According to GFN1-xTB (tight binding), wurtzite Si₀.₅Ge₀.₅ [P6₃mc] (-1.2% biaxial strain in the (11-20) plane) (remark: without LO-TO splitting) has a highest phonon wavenumber at q = 0 (without LO–TO splitting) of 343 cm^-1. In the lab, Si0.5Ge0.5 (diamond-type random alloy, Fd-3m) shows a highest zone-centre phonon of 490 cm⁻¹ (film, 300 K, Raman scattering).
At the DFT (PBEsol) level, ScTaB₂ (scandium tantalum boride) [Pmn2₁] (+1.5% uniaxial strain along [010]) shows a calculated energy gap of 0.00 eV.
At the MACE-MPA-0 (machine-learned potential) level, ZrVAl6 [P4/mmm] shows a softest optical mode frequency at q = 0 (negative if unstable) of 129.5 cm^-1.
At the PBE+D3(BJ) level, MoTaS₃Se [P3m1] (on the lattice of MoReS3Se) shows an average distance from each atom to its closest neighbor of 2.442 angstrom and an average of the 6 shortest interatomic distances from the Ta site of 2.445 angstrom.
At the r2SCAN meta-GGA level, a sheet of YGe₂SbS₅ shows an average distance from each atom to its closest neighbor of 2.680 angstrom, an out-of-plane distance between the outermost atoms of 12.50 angstrom, a unit cell dimension a of 3.911 angstrom and an average of the 6 shortest interatomic distances from the Y site of 2.752 angstrom.
According to PET-MAD-S 1.6 (machine-learned potential), Zr₃GeO₈ [Immm] (+2% uniaxial strain along [010], other dimensions held) has a strain energy of 6.104 meV per atom and a σ_uniaxial (tensile > 0) of 8.023 GPa.
At the PET-MAD-S 1.6+D3(BJ) (machine-learned potential) level, ordered Al₀.₈Ga₀.₂N [R3m] shows a VRH shear modulus G of 128.2 GPa, a VRH Young's modulus of 316.0 GPa, an elastic constant C11 of 408.5 GPa, an elastic constant C12 of 109.1 GPa, an elastic constant C13 of 71.90 GPa and an elastic constant C33 of 449.0 GPa.
At the PBE0 level, Cd3S2Se [P3m1] shows a calculated E_g^dir of 2.226 eV.
At the DFT (PBEsol) level, ordered IrGe₀.₅Si₀.₅ [Pmn2₁] (-3% uniaxial strain along [100], other dimensions held) shows an average DOS within approximately ±0.2 eV of the Fermi level of 0.412 states/eV per atom, a strain energy of 8.649 meV per atom and a σ_uniaxial (tensile > 0) of -6.551 GPa.
According to revPBE, SrBe₃O₄ (strontium beryllium oxide) [P6̄2c] has a mean atomic volume of 10.6 A^3/atom. Experimentally, it has a volume of 10.21 Å³/atom (diffraction).
According to DFT (PBEsol), Zr₇P₄O₈ [P1̄] has a formation enthalpy of -2.40 eV per atom.
According to r2SCAN+rVV10, AlB₃N₄ [Imm2] has a mean atomic volume of 9.9 A^3/atom.
At the DFT (PBEsol) level, L12 Pt₃Ni [Pm3̄m] shows a unit cell dimension a of 3.824 angstrom, a volumetric mass density of 19.12 g/cc and an average distance from each atom to its closest neighbor of 2.704 angstrom.
According to PBE+D3(BJ), NbWS₃Te [P3m1] (+3% biaxial strain in the (0001) plane) has a unit cell dimension a of 3.324 angstrom, a unit-cell edge length c of 12.51 angstrom, a volumetric mass density of 6.943 g/cc, an average distance from each atom to its closest neighbor of 2.498 angstrom, a minimum distance from Te to its nearest neighbors of 2.791 angstrom and a maximum distance from Te to its first-shell neighbors of 2.791 angstrom.
According to r2SCAN meta-GGA, Li₂LuInO₄ (lithium lutetium indium oxide) [I4̄m2] has a calculated E_g^dir of 3.170 eV.
At the GW (G0W0@PBE) level, YScCl6 [R3] shows a calculated E_g^dir of 7.152 eV.
According to DFT (PBE), ZrTiSi2 [Pmn21] (+2% biaxial strain in the (010) plane) has a unit cell dimension a of 3.804 angstrom, a lattice parameter b of 6.660 angstrom, a unit-cell edge length c of 5.288 angstrom, a volumetric mass density of 4.841 g/cc, an average distance from each atom to its closest neighbor of 2.577 angstrom and a minimum distance from Zr to its nearest neighbors of 2.742 angstrom.
According to r2SCAN meta-GGA, K₂CdCoF₆ (potassium cadmium cobalt fluoride) [C2] has a max. atomic spin moment m_s of 2.760 μB.
According to DFT-LDA, a sheet of InSe (+3% biaxial strain in its plane) has a strain energy of 10.31 meV per atom and an average in-plane stress σ_2D (+ tensile, − compressive) of 0.980 N/m.
At the rev-vdW-DF2 level, Al3B5N8 [Imm2] (at 3 GPa) shows a calculated energy gap of 2.28 eV.
According to DFT (PBEsol), BaCaTi₂O₆ (barium calcium titanium oxide) [R3m] (on the lattice of BaSrTi2O6) has an average distance from each atom to its closest neighbor of 2.014 angstrom and an average of the 12 shortest interatomic distances from the Ca site of 2.803 angstrom.
According to GW (G0W0@PBE), ordered Ga₀.₅Sc₀.₅N [R3̄m] has a calculated energy gap of 2.58 eV.
According to revPBE, HfTa3C4 [Pm-3m] has an average DOS within approximately ±0.2 eV of the Fermi level of 0.286 states/eV per atom.
According to DFT (PBEsol), rock-salt InN [Fm3̄m] has a volumetric mass density of 8.563 g/cc, an average distance from each atom to its closest neighbor of 2.320 angstrom, a unit cell dimension a of 4.641 angstrom and a shortest In nearest-neighbor distance of 2.320 angstrom. Experimentally, InN (wurtzite, P63mc) has a density of 6810 kg/m³ (300 K).
At the PBEsol0 level, 10H-SiC [P3m1] shows a calculated E_g^dir of 4.824 eV. Experimentally, SiC (cubic, F-43m) has a smallest direct gap of 6.0 eV (300 K).
At the HSE06@PBE level, Rb₃BiCl₆ (rubidium bismuth chloride) [Fm3̄m] shows a calculated E_g^dir of 4.912 eV.
According to vdW-DF-cx, WTiO₄ (tungsten titanium oxide) [Pmn2₁] (at 8 GPa) has a mean atomic volume of 10.4 A^3/atom.
According to WC, the Ni-In compound NiIn₃ [P6₃/mmc] (remark: doubtful) has an average DOS within approximately ±0.2 eV of the Fermi level of 0.452 states/eV per atom.
At the TPSS level, cubic CsGeI₃ [Pm3̄m] shows a mean atomic volume of 43.4 A^3/atom. As measured, CsGeI3 (R3m) has a volume of 42.79 Å³/atom (293 K, diffraction).
At the DFT (PBEsol) level, alpha-Si₃N₄ [P31c] (-3% uniaxial strain along [1-100]) shows an average transverse strain of 0.786 %.
At the HSE06@PBE level, NaBeAs (sodium beryllium arsenide) [P6₃/mmc] shows a calculated E_g^dir of 2.037 eV.
According to GFN1-xTB (tight binding), AlIn2Ga3N6 [Cm] (+1% uniaxial strain along [100]) has a strain energy of 0.507 meV per atom and a σ_uniaxial (tensile > 0) of 1.142 GPa.